[DFT (r2SCAN)] Dy2PdCu (P2_1/m): bulk elastic modulus = 82 GPa
[DD-RSH-CAM with spin-orbit coupling] KGe2N3 (Cmc2_1): theoretical DD-RSH-CAM Eg(min. direct) − Eg(fundamental) = 0.00 eV
[r2SCAN+U] Y6Cu11O24 (P-1) (remark: the magnetic order is undecided): maximum on-site magnetic moment = 0.63 μ_B, spontaneous magnetization = 0.03 T, FM stabilisation energy against the most favourable competing order = -1 meV per magnetic atom
[Boltzmann equation in r2SCAN+rVV10] Hg2ZnSe3 (Imm2), temperature: 300 (remark: without scattering by electrons): direction-averaged lattice thermal conductivity κL at 300 K from dispersion-corrected r2SCAN = 0.628 W m⁻¹ K⁻¹, lattice thermal conductivity along the least conductive direction at 300 K (BTE, r2SCAN) = 0.44 W m⁻¹ K⁻¹, ratio of largest to smallest principal lattice thermal conductivity at 300 K from the phonon Boltzmann equation at the r²SCAN level = 2.05
[Boltzmann equation in r2SCAN, with Ge's mass set to 118.7] MgGe2O5 (Cmcm), temperature: 300, grain: 20, mass of: Ge, mass: 118.7: directionally averaged κL at 300 K from the r2SCAN phonon BTE with one element's mass altered = 5.82 W m⁻¹ K⁻¹, largest principal value of the r2SCAN BTE lattice thermal conductivity tensor at 300 K with the mass of one element artificially altered = 6.08 W m⁻¹ K⁻¹, smallest principal component of the lattice thermal conductivity tensor at 300 K from the Boltzmann transport equation with r²SCAN and a modified mass for one element = 5.44 W m⁻¹ K⁻¹, r2SCAN-BTE phonon thermal conductivity anisotropy factor (highest/lowest direction) at 300 K after changing the atomic mass of one element = 1.12, isotopically pure average lattice thermal conductivity at 300 K (r2SCAN, BTE, one element's mass changed) = 5.88 W m⁻¹ K⁻¹, mean relative phonon linewidth at 300 K (BTE, r2SCAN, one element's mass changed) = 3.74 %
[Meep, on r2SCAN+U with the gap of HSE06] Sr2V3O9 (Cc), gap: HSE06, wavelength: 193, period: 100, width: 30, height: 200: extinction ratio of the wire-grid polariser at a wavelength of 193 nm = 49.3 dB, wire-grid polarizer transmittance at 193 nm = 18 %
[phonons at Γ and the response to a field (r2SCAN)] Ag2PdO2 (Immm): static relative permittivity supplied to AMSET = 22.7, effective polar phonon frequency in energy units = 18 meV
[hybrid DFT (HSE06)] NaV3O8 (P2_1/m): theoretical minimum direct band gap = 3.37 eV
[DFT (r2SCAN)] CuGaCl4 (P-42c): theoretical density = 3.05 g/cm^3, energy relative to competing phases = -32 meV per atom, E_coh per atom = 3.10 eV/atom
[r2SCAN+U, with HSE06's ε∞] Ni2Mo3O8 (P6_3mc): maximum thickness-mode coupling k_t² for longitudinal bulk acoustic waves = 1.2 %, maximum longitudinal piezoelectric voltage coefficient = 68.2 mV m/N, (e31,f²/ε)_max = 5.6 GPa, maximum thickness-shear electromechanical coupling coefficient k² = 7.6 %
[hybrid DFT (HSE06)] Cs2SrP2O7 (C2/c): theoretical band-gap energy = 6.87 eV
[r2SCANh, of the electrons alone, at long wavelengths] CaBiTaO5 (Pbca): n_max − n_min = 0.013, refr. index = 2.056
[DFT (r2SCAN)] Rb2Ce3O6 (C2/m): theoretical band-gap energy = 0.00 eV
[r2SCAN+U] BaSrMn2O6 (P63/mmc): theoretical density = 5.84 g/cm^3, energy relative to competing phases = 29 meV per atom
[r2SCAN+D4] baddeleyite-type TaON: V/N = 10.6 Å^3/atom [expt.: volume = 10.76 Å³/atom (diffraction)]
[hybrid DFT (HSE06)] La3YSc4O12 (Pm): theoretical minimum direct band gap = 5.92 eV, theoretical electronic band gap Eg with SOC included = 5.91 eV
[full matrix elements in PBEsol, on HSE06's bands] NdGaO3 (Pnma): electron mobility μe (full matrix elements) = 110 cm² V⁻¹ s⁻¹
[DFT (r2SCAN)] FePd8(301) surface (I4/mmm): surface energy per unit area = 1.57 J m-2
[r2SCAN+rVV10] Ag2HgGeTe3S (Cm), (11-2) surface: surface energy per unit area = 0.39 J m-2
[DFT (r2SCAN)] LuCo3Be2 (P6/mmm): magnetic moment = 0.60 μB/atom
[DFT (r2SCAN)] Y4Si3Se (I4/mmm): magnetic moment = 0.00 μB/atom
[DFT (r2SCAN)] BaSrO2 (R-3m): formation energy = -2.85 eV/atom
[Boltzmann equation in r2SCAN] SrB2O4 (Pbcn): average frequency-normalised phonon linewidth at 600 K (Boltzmann transport, r2SCAN) = 10.87 %
[DFT (r2SCAN)] Ca2PtAg (P2_1/m): theoretical band-gap energy = 0.00 eV